PbHg$_3$S$_2$Se$_2$ (Cmm2) by TM (remark: doubtful: it includes the strain energy of another functional's geometry) → E$_f$ -0.16 eV/atom
Li2Sn3GeTe6 (C2/m) by r2SCAN meta-GGA → unit-cell edge length a 18.75 Å, unit cell dimension b 4.278 Å, unit-cell edge length c 8.647 Å, D$_{calc}$ 5.950 g/cc, mean nearest-neighbour distance 2.982 Å, lattice parameter β (conventional cell) 103.5 deg
MnRb$_2$CsO$_4$ (I$\bar{4}$2m), 1.5 GPa by DFT (PBEsol) → largest local magnetic moment (spin contribution) 1.388 Bohr magnetons
ordered Mg$_{1.5}$Zn$_{0.5}$Pd (Cmmm), fixed Mg$_3$Au$_2$Zn cell by WC → density of states N(E) averaged over approximately E$_F$ ± 0.2 eV 0.318 states/eV per atom
SnAu$_2$Ag (Cmc2$_1$) by WC → average volume per atom 19.0 Å³ per atom
Y$_3$Ga$_2$N$_5$ (C2/m) by DFT (PBEsol) → average volume per atom 12.9 Å³ per atom
Cu$_2$Pt$_5$Zr (I4/mmm) by EAM (force field) → shear modulus (VRH average) 35.02 GPa, E$_{VRH}$ 98.67 GPa, single-crystal elastic constant C11 225.9 GPa, single-crystal elastic constant C12 155.1 GPa, single-crystal elastic constant C13 170.0 GPa, single-crystal elastic constant C33 188.4 GPa
AlIn$_2$Sb$_3$ (I4/mmm), under uniaxial strain of +3% in the [110] direction, other dimensions fixed by DFT (PBEsol) → density of states N(E) averaged over approximately E$_F$ ± 0.2 eV 0.598 states/eV per atom, strain-induced change in total energy 7.765 meV per atom, uniaxial stress (tension positive) 2.970 GPa
Ba4BiI5 (Immm) by PET-OMat-S+D3(BJ) (machine-learned potential) → bulk modulus K 18 GPa
Pb$_7$S$_5$Se$_2$ (C2/m), (001) plane strained biaxially by +1.5% by HSE03+SOC (remark: doubtful: the gap is so narrow that the bands may be crossed or inverted) → calculated E$_g$ (direct) 0.249 eV
PdCa$_2$H$_4$ (I4/mmm) by DFT (PBEsol) → single-crystal elastic constant C13 29.26 GPa, single-crystal elastic constant C33 102.4 GPa, single-crystal elastic constant C44 26.95 GPa, Hill-averaged Poisson ratio 0.243, polycrystalline longitudinal sound velocity 5.027 km s⁻¹, transverse sound velocity v$_t$ of the polycrystalline aggregate 2.928 km s⁻¹
In$_3$RbI$_4$ (Cmmm) by WC → calculated VBM–CBM gap 1.23 eV
PdPtGeSi (Pm) by BLYP → density of states N(E) averaged over approximately E$_F$ ± 0.2 eV 0.301 states/eV per atom
Mg2PAs3 (Cmc21) by DFT (PBEsol) → E$_f$ -0.19 eV/atom
AgPd$_6$Hf (Cmmm), Cmmm ordering by PET-OMat-S (machine-learned potential) → E$_f$ -0.47 eV/atom
A15 Nb$_3$Si by PET-OMat-S (machine-learned potential) → average volume per atom 16.8 Å³ per atom [lab value: Nb3Si (Pm-3m): volume = 18.79 Å³/atom (diffraction)]